{"formula": "orthorhombic B4Cr", "sg": "Immm", "case": "+1.6% uniaxial strain parallel to [100]", "measured": "B4Cr (Immm): a = 2.872, b = 4.748, c = 5.486 Å (293 K, diffraction, on the paper's own axes); unstrained B4Cr (orthorhombic, Pnnm): density 4.25 g/cm³", "xc": "DFT-r2SCAN", "lattice parameter along the a axis [angstrom]": 2.894, "lattice parameter b [angstrom]": 4.718, "cell parameter along the c axis [angstrom]": 5.452, "mass density [g/cm3]": 4.248, "mean nearest-neighbor separation [angstrom]": 1.798, "shortest B–X distance (X in the first shell) [angstrom]": 1.727}
{"formula": "In5As4Sb", "sg": "R3m", "xc": "DFT-r2SCAN", "lattice parameter along the a axis [angstrom]": 4.384, "cell parameter along the c axis [angstrom]": 53.73, "mass density [g/cm3]": 5.544, "mean nearest-neighbor separation [angstrom]": 2.660, "shortest As–X distance (X in the first shell) [angstrom]": 2.635, "d_max from As to its first coordination shell [angstrom]": 2.670}
{"formula": "triclinic CdPb2S2Se", "sg": "P1", "xc": "DFT-r2SCAN", "lattice parameter along the a axis [angstrom]": 4.258, "lattice parameter b [angstrom]": 4.413, "cell parameter along the c axis [angstrom]": 9.111, "mass density [g/cm3]": 6.872, "mean nearest-neighbor separation [angstrom]": 2.672, "average distance d_avg from Cd to the 4 nearest atoms [angstrom]": 2.635}
{"formula": "tetragonal Sb2SnZn", "sg": "I-42d", "case": "(110)-plane biaxial strain: +1.5%", "measured": "unstrained Sb2SnZn (chalcopyrite, I-42d): a = 6.273, c = 12.546 Å (298 K), density 5.752 g/cm³ (X-ray)", "xc": "DFT-r2SCAN", "lattice parameter along the a axis [angstrom]": 6.333, "cell parameter along the c axis [angstrom]": 12.86, "mass density [g/cm3]": 5.509, "mean nearest-neighbor separation [angstrom]": 2.704, "shortest Sn–X distance (X in the first shell) [angstrom]": 2.844, "d_max from Sn to its first coordination shell [angstrom]": 2.860}
{"formula": "rhombohedral Ga5In2P3Sb4", "sg": "R3m", "xc": "DFT-r2SCAN", "lattice parameter along the a axis [angstrom]": 4.226, "cell parameter along the c axis [angstrom]": 72.42, "mass density [g/cm3]": 5.152, "mean nearest-neighbor separation [angstrom]": 2.533}
{"formula": "monoclinic Li2Se4SnTh", "sg": "P2/m", "case": "(001)-plane biaxial strain: -3%", "xc": "DFT-r2SCAN", "lattice parameter along the a axis [angstrom]": 6.663, "lattice parameter b [angstrom]": 4.096, "cell parameter along the c axis [angstrom]": 7.467, "mass density [g/cm3]": 5.878, "mean nearest-neighbor separation [angstrom]": 2.850, "shortest Li–X distance (X in the first shell) [angstrom]": 2.815}
{"formula": "rhombohedral Al2O3", "sg": "R3m", "measured": "Al2O3 (phase not stated): density 4 g/cm³ (300 K)", "xc": "DFT-r2SCAN", "lattice parameter along the a axis [angstrom]": 3.002, "cell parameter along the c axis [angstrom]": 17.32, "mass density [g/cm3]": 3.756, "mean nearest-neighbor separation [angstrom]": 1.863}
{"formula": "monoclinic BiSSbTe2", "sg": "Cm", "xc": "r2SCAN+D3(BJ)", "lattice parameter along the a axis [angstrom]": 20.29, "lattice parameter b [angstrom]": 4.200, "cell parameter along the c axis [angstrom]": 7.299, "mass density [g/cm3]": 6.650, "mean nearest-neighbor separation [angstrom]": 2.892, "conventional unit cell angle β [deg]": 97.04}